r²SCAN+D3(BJ) gives Cu2VTe4 (P-42m, tetragonal) a mean atomic volume of 27.4 Å^3/atom.
AM05 predicts that BaCuBi (P-6m2) has a mean atomic volume of 29.9 Å^3/atom. Experiment gives BaCuBi (P63/mmc) a volume of 30.43 Å³/atom (diffraction).
optB88-vdW gives AlMo5 (Cmmm, orthorhombic) a mean atomic volume of 15.8 Å^3/atom.
r²SCAN predicts that GaAl5N5As (R3) has a mean atomic volume of 12.2 Å^3/atom.
BEEF-vdW predicts that Ba4MnZn3Ge4 (I-42m, tetragonal) has a mean atomic volume of 27.4 Å^3/atom.
vdW-DF2 gives BaMg5P4 (P-3m1, trigonal) (+1.5% uniaxial strain parallel to [1-100]) a mean atomic volume of 23.3 Å^3/atom.
PBEsol gives delta-AuSn a mean atomic volume of 22.5 Å^3/atom. In the lab, AuSn (P63/mmc) shows a volume of 22.35 Å³/atom (diffraction).
HSE06 predicts that ordered Zn0.4Cd0.6S0.2Se0.8 (Imm2, orthorhombic) (biaxially strained by -0.75% in the (001) plane) has a mean atomic volume of 25.7 Å^3/atom.